| Formula | Space group | Theory | Atomic volume [A^3/atom] | observed |
|---|---|---|---|---|
| triclinic LaAgSe$_{2}$O$_{8}$ | No. 2 | r²SCAN | 15 | - |
| trigonal Am$_{2}$RbCl$_{6}$ | No. 162 | r²SCAN+rVV10 | 34 | - |
| Sr2CaPt4Ge3 | P-4m2 | r²SCAN | 21 | - |
| hexagonal AuCuZr | No. 187 | r²SCAN | 17 | - |
| tetragonal ordered Hf$_{0.5}$Ti$_{0.5}$Au | No. 99 | r²SCAN | 18 | - |
| cubic ScYF$_{6}$ | No. 225 | r²SCAN | 18 | - |
| orthorhombic Ag$_{2}$CuPt | No. 25 | r²SCAN | 15 | - |
| trigonal Mo$_{2}$PuKO$_{8}$ | No. 164 | r²SCAN+U | 19 | - |
| Li2VF5 | C2/c | r²SCAN+U | 10 | - |
| monoclinic NpCaLi$_{2}$F$_{8}$ | No. 5 | r²SCAN+U | 12 | - |
| orthorhombic SnMnSb | No. 69 | r²SCAN | 22 | - |
| hexagonal AgHf$_{6}$As$_{2}$ | No. 189 | r²SCAN | 20 | - |
| orthorhombic Na$_{3}$GdC$_{3}$O$_{9}$ | No. 40 | r²SCAN | 12 | volume 12.14 Å³/atom (293 K, diffraction) |
| monoclinic C$_{4}$H$_{4}$Cl$_{6}$Ga$_{2}$N$_{2}$ | No. 14 | r²SCAN+rVV10 | 18 | volume 18.30 Å³/atom (123 K, diffraction) |
| tetragonal Ni$_{4}$LaP$_{2}$ | No. 136 | r²SCAN | 14 | - |
| Pu(HPO3)2 | P-3m1 | r²SCAN+rVV10 | 13 | - |
| ZrTa2Se6 | C2/m | r²SCAN+rVV10 | 23 | - |
| hexagonal mercury (Hg) | No. 191 | r²SCAN | 27 | Hg (P21/c): volume 45.13 Å³/atom (diffraction) |
| monoclinic BiLaCs$_{2}$S$_{4}$ | No. 10 | r²SCAN+rVV10 | 31 | - |
| orthorhombic PdZrSi | No. 62 | r²SCAN | 16 | - |
| hexagonal GaHfPd$_{2}$ | No. 194 | r²SCAN | 17 | - |
| CaRhIn6 | P4/mmm | r²SCAN | 25 | - |
| tetragonal Ir$_{2}$Rh$_{9}$Co | No. 123 | r²SCAN | 14 | - |
| β-ferric molybdate | - | r²SCAN+U | 17 | - |